r2SCAN predicts that a Sn_Se center (site 4 of 4) in 6R-TaSe2 (No. 160) (25% Sn) has a DOS within ~0.4 eV of EF of 0.456 states/eV per atom.
PBEsol predicts that a P_Se center (next to 3 Cu and 3 Hf) in Cu2HfSe3 (copper hafnium selenide) (No. 2) (1 in 12) has an energy of substitution of 0.8 eV.
PET-OMAD-S (machine-learned potential) predicts that Sc4AsS3 (No. 139) has a lowest ω_opt(Γ) (< 0 if imaginary) of 114.5 cm⁻¹.
PBEsol gives the (10-11) ordered YGa1.5Al1.5 surface (No. 166) (10.4 Å film) an E_vac − EF of 3.6 eV.
PBEsol gives a Ru_Ir center (site 1 of 2) in Al2NiCoIr2Hf2 (No. 115) (1 in 8) (remark: doubtful) a total spin magnetic moment of the cell of 3.71 μB.
r2SCAN+D3(BJ)-ATM gives the (010) surface of Cd2ZnTe3 (Cc) (13.5 Å film) (remark: doubtful: it includes the strain energy of another functional's geometry) a surface energy γ of 0.4 J/m2.
HSE06 gives a Hg_Cd center (site 5 of 6) in ordered CdS0.5Se0.5 (No. 25) (1 in 16) a calculated largest Eg near the Fermi energy of 1.538 eV and a calculated energy gap between occupied and unoccupied states of 1.538 eV.
PBEsol predicts that the Ba-Ag-Zn compound BaAg2Zn2 (No. 139) has a c33 of 68.63 GPa, a c44 of 21.14 GPa, a Hill-averaged Poisson ratio of 0.381, a polycrystalline P-wave velocity of 3.191 km s⁻¹, an isotropic aggregate VS of 1.401 km s⁻¹ and a Debye characteristic temperature from elastic data of 167.4 K.
r2SCAN predicts that the (100) surface of BaZn2Sb2 (P4/nmm) (7.6 Å film) has a calculated energy band gap of 0.0 eV.
r2SCAN predicts that PtB (platinum boride) (No. 164) has an atomic volume of 12 Å3/atom. Experiment gives PtB (P63/mmc) a volume of 9.91 Å³/atom (diffraction).
optB86b-vdW gives a neutral H_i center in TaTi3C2N2 (No. 166) (32-atom cell) a DOS within ~0.4 eV of EF of 0.361 states/eV per atom.
HSE06 gives an Ir_Cu center (site 1 of 2) in kesterite SnZnCu2Se4 (No. 82) (1 in 10) (remark: doubtful: it includes the strain energy of another functional's geometry) an energy of substitution of 3.0 eV.
r2SCAN predicts that the (0001) surface of V4Mo3 (R-3m) (12.4 Å film) has a mean NN distance of 2.542 Å, a distance between the top and bottom atomic planes of the slab of 11.00 Å and a minimum interatomic distance of 2.398 Å.
HSE06 gives B substituting for Li in ilmenite-type LiNbO3 (R-3) (25% B) (remark: doubtful: the cells may differ in a second way, such as a distortion that only some of them made, so their differences needn't come from the stated change) a mean dopant-site bond length (CN = 6) of 2.107 Å and a ΔV/V (per-atom volumes) of 3.466 %.
SevenNet-0 (machine-learned potential) gives a (100) slab of CaPdPtGe2 (calcium palladium platinum germanide) (No. 119) (4.3 Å film) a surface energy γ of 0.7 J/m2.
MACE-MPA-0 (machine-learned potential) predicts that a neutral Co_Al center (next to 9 Al and 3 Co) in Co-Cu-Al compound CoCu2Al3 (No. 156) (54-atom cell, from the pure elements) has an energy of formation of -0.2 eV.